Ca₄PdCuZn₂ (#187)
functional: r2SCAN+D3(BJ)
compression modulus: 32 GPa

Cu₂GeSe₃ (copper germanium selenide) (#9), sheared by +1.2% between the [100] and [010] axes
functional: PBEsol
calculated energy band gap: 0.00 eV
measured: unstrained Cu2GeSe3 (Cc): band gap = 0.81 eV (300 K, optical absorption edge)

AuPd2In2 (I4mm)
functional: PET-OMat-S (machine-learned potential)
stiffness matrix element C44: 31.28 GPa
Poisson's ratio (Voigt–Reuss–Hill average): 0.407

CaMg₅GaSn (#15)
functional: LDA
average volume per atom: 23.6 Å3/atom

Pb₂Cd₂SnSe₅ (#2), ordered P-1 structure with 60% unlike-atom pairs
functional: PBEsol
E_f: -0.48 eV atom⁻¹

NiAuSn (F-43m)
functional: PBEsol+DMFT
maximum dynamically screened moment of a d shell in the paramagnetic state: 0.302 μB
largest unscreened (instantaneous) d-shell local moment: 1.008 μB
quasi-particle mass in units of the bare band mass: 1.936

Hf₃TaSn₂ (#164)
functional: PET-OMAD-S (machine-learned potential)
average volume per atom: 20.2 Å3/atom

GaNbO₄ (gallium orthoniobate) (#12), -0.75% [100] uniaxial strain
functional: PET-OMat-S (machine-learned potential)
average volume per atom: 13.0 Å3/atom
measured: unstrained GaNbO4 (C2): volume = 12.59 Å³/atom (diffraction)

Y₂Ni₂Ga₃ (#12)
functional: PET-OMat-S (machine-learned potential)
E_f: -0.60 eV atom⁻¹

Sr₃Sb₂O₈ (#166)
functional: PBEsol
lowest Γ-point phonon frequency excluding acoustic modes (imaginary reported as negative): -113.1 1/cm
direction-averaged optical dielectric constant: 3.735
static refractive index n(0) averaged over directions: 1.933
double refraction (n_e − n_o): 0.015

LiSnAs (#166)
functional: rev-vdW-DF2
average volume per atom: 22.5 Å3/atom

Ba₃NbFe₂S₉ (#164), at 1 gigapascals
functional: r²SCAN
change in cell volume: -1.456 %

Fe2InSi (P4/mmm), spins ferromagnetic
functional: PBEsol
average volume per atom: 12.6 Å3/atom

FeRu₄In₅ (#123), at 7.5 gigapascals
functional: PBEsol
average DOS within approximately ±0.2 eV of the Fermi level: 1.090 states/eV per atom
spin polarisation in the vicinity of the Fermi level: -26.78 %
largest on-site spin moment: 1.988 μB

HfAuZn4 (P6/mmm), -2.4% uniaxial strain along [0001], other dimensions held
functional: MACE-MPA-0 (machine-learned potential)
ΔE vs. the undeformed cell: 4.540 meV atom⁻¹
longitudinal stress in uniaxial tension (+) or compression (−): -3.906 GPa

TaNb₃AsP₃ (#8), at 10 gigapascals
functional: r²SCAN
average volume per atom: 15.5 Å3/atom

LiZrNiIn (F-43m)
functional: HISS+SOC
calculated energy band gap: 0.75 eV

H₆SeSBr₂ (#160), -1% (0001) biaxial strain
functional: MACE-MPA-0+D3(BJ) (machine-learned potential)
average volume per atom: 17.0 Å3/atom

MgCd₄S₄Se (#44)
functional: r²SCAN
E_f: -0.95 eV atom⁻¹

Nb3Ni4 (I4/mmm)
functional: MS-B86bl
calculated energy band gap: 0.00 eV

Ru₂CuAl₆ (#12), C2/m-ordered
functional: PBEsol
calculated energy band gap: 0.00 eV

Nb₄Zn₃ (#191)
functional: PBEsol
lowest Γ-point phonon frequency excluding acoustic modes (imaginary reported as negative): 132.7 1/cm

CaCu5-type YCo₅, -1% [11-20] uniaxial strain
functional: SevenNet-0 (machine-learned potential)
average volume per atom: 13.8 Å3/atom
measured: unstrained YCo5 (P6/mmm): volume = 13.88 Å³/atom (diffraction)

LiTiPtGa (#216), using the LiZrPtGa cell parameters
functional: HSE12s
calculated direct gap E_g,dir: 1.914 eV
orientationally averaged effective hole mass (harmonic average): 0.825 m₀
median energy of optical excitations: 2.968 eV